SevenNet-l3i5 (machine-learned potential) predicts that Tl2SbBi [P-4m2, #115] has an energy of formation of 0.16 eV per atom. GGA-PBE gives In3Al3Sb3PAs2 [Cm, #8] (remark: doubtful: the gap is so narrow that the bands may be crossed or inverted) a calculated smallest direct gap of 0.034 eV. GGA-PBE predicts that Sm2Cr2Pt7Al16 [Immm] has a volume of 17.1 Å³ per atom. GGA-PBEsol predicts that In3Ag5O4 [Cm, #8] has a volume of 18.5 Å³ per atom. r²SCAN+SOC predicts that PtCu3Sn4 [P2/m] (-1% biaxial strain in the (010) plane) has a calculated band gap of 0.00 eV. GGA-PBEsol gives a free-standing 2D crystal of GeBiSbTe4 (biaxial strain ε∥ = +2%) (remark: doubtful: the gap is so narrow that the bands may be inverted) a mean electron mass of 0.08 electron masses. PBE+U gives AgCr2Ga3O8 [Pmna, #53] a net moment of 0.43 μB per atom. PET-OMat-S+D3(BJ) (machine-learned potential) gives MgZnO2 [Cm] (-3% biaxial strain in the (001) plane) a volume of 11.6 Å³ per atom. GGA-PBE gives SrCaRu2O6 [I-42m] (-1.5% biaxial strain in the (100) plane) a calculated band gap of 0.00 eV. vdW-DF-cx gives MgZn5O6 [R3, #146] (-1% isotropic strain within the (0001) plane) a hole mass (harmonic mean over directions) of 0.603 m_e. GGA-PBE gives GaNi2Cu [Fm-3m, #225] (in the TiNi2Cu lattice) a density of states within about 0.2 eV of the Fermi level of 0.604 states/eV per atom, a mean Fermi velocity of 4.755 10⁵ m/s and a largest spin moment on one atom of 0.000 μB. GGA-PBE predicts that aluminium has a volume of 16.5 Å³ per atom. Experiment gives it a volume of 16.41 Å³/atom (diffraction). GGA-PBE gives cubic barium metatitanate [Pm-3m, #221] (remark: doubtful) a hole mass (harmonic mean over directions) of 1.185 m_e. PW91 gives BaHfGeCl [R3m, #160] (remark: doubtful: it includes the strain energy of another functional's geometry) an energy of formation of -0.81 eV per atom. GGA-PBE gives B2 cobalt monoaluminide (remark: without LO-TO splitting) a top optical phonon of 328 cm⁻¹. GGA-PBE gives Ba3V2O7 [I4/mmm, #139] (in the Ba3Zr2O7 lattice) a mean distance to the nearest neighbour of 2.174 Å and a mean distance from the V site to its 6 nearest neighbours of 2.042 Å.